Calculated properties

Formula; Space group; System; Theory; Remark; Result; measured
copper zinc tin sulfide; I-42m; -; SCAN; doubtful; computed widest gap near the Fermi level 0.427 eV; -
wurtzite boron phosphide; -; neutral interstitial Cu, 36 atoms/cell; LDA; -; "computed widest gap near the Fermi level 0.387 eV; computed gap between filled and empty levels 0.000 eV"; undoped BP (adamantine, F-43m): band gap = 2.0 eV (300 K)
Ba3AlAs3; Cmce; neutral As monovacancy (next to 2 Al), 28 atoms/cell; PBEsol; doubtful: the moment doesn't fit the electron count, so bands are partly filled on this k-mesh; "computed widest gap near the Fermi level 0.478 eV; computed gap between filled and empty levels 0.000 eV"; -
LaLiOS; P4/nmm; -; PBE0; -; "computed widest gap near the Fermi level 4.886 eV; computed gap between filled and empty levels 4.886 eV"; -
ordered GaP0.2As0.8; Cm; -; HSE06; -; "computed widest gap near the Fermi level 1.252 eV; computed gap between filled and empty levels 1.252 eV"; GaP0.2As0.8 (alloy, F-43m): band gap = 1.67 eV (polycrystal, 1e+17 carriers per cm³, 300 K, direct, electroreflectance)
thoria; Pnma; -; HSE06; -; "computed widest gap near the Fermi level 5.071 eV; computed gap between filled and empty levels 5.071 eV"; ThO2 (fluorite (cubic), Fm-3m): band gap = 5.4 eV (single crystal, spectroscopic ellipsometry)
B1 sodium iodide; -; I-site Te, with 6.25% tellurium; WC; -; "computed widest gap near the Fermi level 3.164 eV; computed gap between filled and empty levels 0.000 eV"; undoped NaI (Fm-3m): band gap = 5.8 eV
ordered ZnSe0.25S0.75; P-43m; neutral S monovacancy, 32 atoms/cell; r2SCAN; -; "computed widest gap near the Fermi level 2.126 eV; computed gap between filled and empty levels 2.126 eV"; -
ordered AlTe0.25Se0.5S0.25; P3m1; Al-site Zn (site 4 of 4), at a (0001) biaxial strain of +0.75% (ordered structure's axes), site fraction 1/16; PBE+D3(BJ); doubtful: the moment doesn't fit the electron count, so bands are partly filled on this k-mesh; "computed widest gap near the Fermi level 0.650 eV; computed gap between filled and empty levels 0.000 eV"; -
ordered AlAs0.2Sb0.8; R3m; Sb-site Si (site 4 of 4), 1 in every 16 substituted; PBEsol; -; "computed widest gap near the Fermi level 0.355 eV; computed gap between filled and empty levels 0.000 eV"; -
Cd2AsI; R3m; neutral As-on-I antisite, 28 atoms/cell; RPBE; -; "computed widest gap near the Fermi level 0.235 eV; computed gap between filled and empty levels 0.000 eV"; -
Ga3AlN4; P3m1; Ge substituting for N (site 3 of 4), 1 in 16; r2SCAN; -; "computed widest gap near the Fermi level 0.326 eV; computed gap between filled and empty levels 0.000 eV"; Al0.25Ga0.75N (alloy, amorphous): optical gap = 4.1 eV (film, from transmission cutoff near 300 nm, UV-visible transmission)
MgCdZn4O6; P1; -; HSE06; -; "computed widest gap near the Fermi level 2.349 eV; computed gap between filled and empty levels 2.349 eV"; -
ordered AlP0.75As0.25; Pm; neutral P monovacancy (site 1 of 3), 32 atoms/cell; PBEsol; doubtful: the moment doesn't fit the electron count, so bands are partly filled on this k-mesh; "computed widest gap near the Fermi level 0.753 eV; computed gap between filled and empty levels 0.000 eV"; -
Mg6ZnO7; R-3m; N substituting for O (site 2 of 4), 14.3% N; LDA (VWN); -; "computed widest gap near the Fermi level 1.802 eV; computed gap between filled and empty levels 0.000 eV"; -
ordered Hf0.5Zr0.5O2; P21/m; -; BLYP; -; "computed widest gap near the Fermi level 4.300 eV; computed gap between filled and empty levels 4.300 eV"; -
Sn3GeO8; Immm; Sb substituting for Sn (site 1 of 2), 1 in 6; r2SCAN+D3(BJ); -; "computed widest gap near the Fermi level 1.052 eV; computed gap between filled and empty levels 0.000 eV"; -
ordered Mg0.5Zn0.5GeO3; R3; neutral Ge-on-Mg antisite, 40 atoms/cell; PBEsol; -; "computed widest gap near the Fermi level 1.670 eV; computed gap between filled and empty levels 1.433 eV"; -
ordered Mg0.5Cd0.5S; P3m1; -; LDA; -; "computed widest gap near the Fermi level 1.869 eV; computed gap between filled and empty levels 1.869 eV"; -
Si2GeO6; C2; neutral O interstitial, 36-atom cell; HSE06@PBE; -; "computed widest gap near the Fermi level 5.791 eV; computed gap between filled and empty levels 5.791 eV"; -
ordered InP0.5As0.5; Pm; -; PBE; -; "computed widest gap near the Fermi level 0.267 eV; computed gap between filled and empty levels 0.267 eV"; -
ordered Mg0.5Cd0.5In0.5Ga1.5O4; R3m; neutral O monovacancy (next to 1 Cd and 3 Ga), 28 atoms/cell; PBEsol; -; "computed widest gap near the Fermi level 0.603 eV; computed gap between filled and empty levels 0.603 eV"; -
ordered Sc0.6In0.4N; R-3m; neutral Sc-on-In antisite, 30 atoms/cell; HSE06; -; "computed widest gap near the Fermi level 2.282 eV; computed gap between filled and empty levels 2.282 eV"; -
ordered Sn0.125Si0.375Ge0.5; C2; Si-site Sb (site 3 of 3), 1 in every 12 substituted; PBEsol; -; "computed widest gap near the Fermi level 0.214 eV; computed gap between filled and empty levels 0.000 eV"; -
magnesium gallate; I41/amd; Mg-site Cu, 1 in every 4 substituted; PBE+U; -; "computed widest gap near the Fermi level 1.882 eV; computed gap between filled and empty levels 0.000 eV"; -
chalcopyrite AgGaS2; I-42d; -; LDA; -; "computed widest gap near the Fermi level 0.825 eV; computed gap between filled and empty levels 0.825 eV"; band gap = 2.64 eV (chalcopyrite, 298 K, direct)
ordered GeS0.25Se0.5Te0.25; Pm; neutral Te-on-S antisite, 32 atoms/cell; PBE0@PBE; -; "computed widest gap near the Fermi level 1.353 eV; computed gap between filled and empty levels 1.353 eV"; -
antifluorite Mg2Ge; Fm-3m; -; mBJ; -; "computed widest gap near the Fermi level 0.548 eV; computed gap between filled and empty levels 0.548 eV"; band gap = 0.54 eV (antifluorite, 298 K, indirect)
boron nitride; P-6m2; neutral interstitial H, 36 atoms/cell; LDA; -; "computed widest gap near the Fermi level 3.931 eV; computed gap between filled and empty levels 0.000 eV"; undoped BN (P-6m2): optical gap = 6.04 eV (deep-UV cryogenic micro-photoluminescence of the exciton)
SnSi5C6; P3m1; neutral C-on-Si antisite (site 1 of 5), 36 atoms/cell; B3LYP; -; "computed widest gap near the Fermi level 2.164 eV; computed gap between filled and empty levels 2.164 eV"; -
pyrite-type platinum diarsenide; -; Pt-site Ir, 1 in every 8 substituted; LAK; -; "computed widest gap near the Fermi level 0.508 eV; computed gap between filled and empty levels 0.000 eV"; undoped PtAs2 (Pa-3): band gap = 0.55 eV
hafnia; P42/nmc; neutral Hf monovacancy, biaxially strained by +1% in the (001) plane, cell of 24 atoms; PBE; -; "computed widest gap near the Fermi level 3.656 eV; computed gap between filled and empty levels 0.263 eV"; undoped HfO2 (monoclinic, P21/c): band gap = 6.0 eV (approximate)